Simulation summary

When Cs2BaPbBr6 (P4/mmm) is calculated with DFT (PBE), the volume is 47 Å3/atom.
When hexagonal tin nitride (Sn3N4) (P6_3/m) (at 20 GPa, initial structure P63) is calculated with PBE+D3(BJ) (remark: doubtful: it includes the strain energy of another functional's geometry), the enthalpy difference with respect to the P63/m structure is -107.4 meV/atom.
We ran EAM (force field) on rhombohedral FeCoNi2 (R-3m) and found that its lowest zone-center optical phonon frequency (negative if imaginary) is 88.09 cm^-1.
When V3Hf2Ta3C8 (Pm) is calculated with PET-OMAD-S (machine-learned potential), the formation energy from the elements is -0.7 eV/atom.
We ran DFT (PBE) on tetragonal NiCuAl (I4mm) (-2% (100) biaxial strain) and found that its mean density of states in a window of roughly ±0.2 eV centred on EF is 0.476 states/eV per atom, its mean Fermi velocity ⟨vF⟩ is 6.286 10⁵ m/s, its energy difference ΔE with respect to the unstrained lattice is -0.269 meV/atom and its avg. in-plane stress (+ = tension) is 0.016 GPa.
We ran DFT (PBE) on wurtzite magnesium telluride (P6_3mc) (+3% biaxial strain parallel to (10-10), zero out-of-plane strain) and found that its hole eff. mass (directional harmonic avg.) is 0.500 m_e, its energy difference ΔE with respect to the unstrained lattice is 13.94 meV/atom and its avg. in-plane stress (+ = tension) is 2.058 GPa.
When monoclinic LaLuTa2O8 (C2) (-1.2% (100) biaxial strain) is calculated with r2SCAN+rVV10, the electron effective mass m* is 1.51 m_e.
When hexagonal WSeTe (P6_3mc) is calculated with DFT (LDA) (remark: doubtful: it includes the strain energy of another functional's geometry), the formation energy from the elements is -0.3 eV/atom.
We ran rev-vdW-DF2 on orthorhombic NbWMo2Se8 (Pmm2) (-1.5% (010) biaxial strain) (remark: doubtful) and found that its mean density of states in a window of roughly ±0.4 eV centred on EF is 0.303 states/eV per atom.
We ran DFT (r2SCAN) on orthorhombic BaSrHfZrO6 (Pmmm) and found that its calculated band gap Eg is 4.0 eV.
We ran HSE06@PBE on Hf3ZrO8 (P-42m) (+1.6% biaxial strain in the (001) plane) and found that its calculated minimum direct band gap is 6.188 eV.
We ran PET-OMat-S (machine-learned potential) on tetragonal BaSrAl7Ge (P4mm) (remark: without LO-TO splitting) and found that its ω_max(Γ) is 325 cm^-1.
When orthorhombic Ca2HfO4 (Pbam) is calculated with HSE06@PBE, the calculated minimum direct band gap is 5.647 eV.
When a sheet of NbSe2 (-0.5% biaxial strain in its plane) is calculated with DFT (r2SCAN), the lowest zone-center optical phonon frequency (negative if imaginary) is 130.5 cm^-1.
We ran DFT (PBE) on rutile tantalum dioxide and found that its formation energy from the elements is -2.6 eV/atom.
When hexagonal sodium peroxide (NaO) (P-62m) is calculated with MACE-MPA-0 (machine-learned potential), the volume is 13 Å3/atom. In experiments on it, the volume is 12.48 Å³/atom (diffraction).
We ran DFT (LDA) on trigonal FePtNi (P3m1) (+2% (0001) biaxial strain) and found that its magnetic moment per atom is 1.2 Bohr magnetons per atom.
When rhombohedral Hf2ZrTi2N5 (R-3m) (-0.75% [0001] uniaxial strain) is calculated with DFT (PBE), the unit-cell edge length a is 3.159 Å, the cell parameter along the c axis is 37.97 Å, the mass density is 9.319 g/cm3, the ⟨dNN⟩ is 2.202 Å, the shortest N–X distance (X in the first shell) is 2.170 Å and the d_max from N to its first coordination shell is 2.262 Å.
When trigonal Cd2ZnSeTe2 (P3m1) (+1.5% (0001) biaxial strain) is calculated with DFT (PBEsol), the unit-cell edge length a is 4.459 Å, the cell parameter along the c axis is 10.67 Å, the mass density is 5.641 g/cm3, the ⟨dNN⟩ is 2.650 Å, the shortest Zn–X distance (X in the first shell) is 2.628 Å and the d_max from Zn to its first coordination shell is 2.690 Å.
When B1 magnesium sulfide is calculated with DFT (PBEsol), the volume is 17 Å3/atom. Measurements on MgS (Fm-3m) find a volume of 17.61 Å³/atom (diffraction).
When trigonal lanthanum yttrium oxide (LaYO3) (P3m1) (+1% [11-20] uniaxial strain) is calculated with DFT (PBEsol), the static dielectric constant κ is 22. Measurements on LaYO3 (Pnma) find a static permittivity of 29 (film, La2O3 and Y2O3 combined 1:1).
We ran DFT (PBE) on tetragonal LiZn4PBi2 (P4/mmm) (pressurized to 1.5 GPa) (remark: doubtful) and found that its mean density of states in a window of roughly ±0.2 eV centred on EF is 0.142 states/eV per atom.
We ran SevenNet-0+D3(BJ) (machine-learned potential) on triclinic Be2ZnCd3O6 (P1) and found that its B0 is 122 GPa.
When orthorhombic Ga3PSb2 (Imm2) (-3.6% (010) biaxial strain) is calculated with DFT (r2SCAN), the energy difference ΔE with respect to the unstrained lattice is 30.31 meV/atom and the avg. in-plane stress (+ = tension) is -5.349 GPa.
When rhombohedral CoAu (R-3m) (at the lattice parameters of AgAu) is calculated with DFT (PBEsol), the mean density of states in a window of roughly ±0.2 eV centred on EF is 1.391 states/eV per atom, the mean Fermi velocity ⟨vF⟩ is 2.863 10⁵ m/s, the electron spin polarization in an energy window around EF is -77.79 % and the maximum local spin moment is 1.960 μ_B.
When tetragonal ordered ZnS0.5Se0.5 (P-4m2) (+1.2% [001] uniaxial strain) is calculated with Stillinger-Weber (force field), the energy difference ΔE with respect to the unstrained lattice is 0.700 meV/atom and the σ (uniaxial, tension positive) is 0.877 GPa.
When tetragonal Si2CGe (I-42d) is calculated with DFT (PBEsol), the lowest zone-center optical phonon frequency (negative if imaginary) is 146.5 cm^-1.
We ran DFT (PBEsol) on hexagonal Li9Ge4 (P6_3/mmc) ([1-100], [11-20] shear strain component = +2.25%) and found that its mean density of states in a window of roughly ±0.4 eV centred on EF is 0.203 states/eV per atom.
We ran DFT (PBEsol) on tetragonal Sr2CoVO6 (P4/mmm) (pressurized to 16 GPa) (remark: doubtful) and found that its maximum local spin moment is 1.274 μ_B.
We ran SevenNet-l3i5 (machine-learned potential) on LuGaO3 (P63cm) and found that its B0 is 170 GPa.
We ran DFT (PBE) on hcp cobalt and found that its volume is 11 Å3/atom. Measurements on Co (P63/mmc) find a volume of 11.07 Å³/atom (diffraction).
We ran DFT (PBE) on monoclinic H2CdGeO4 (Pm) and found that its calculated minimum direct band gap is 1.555 eV.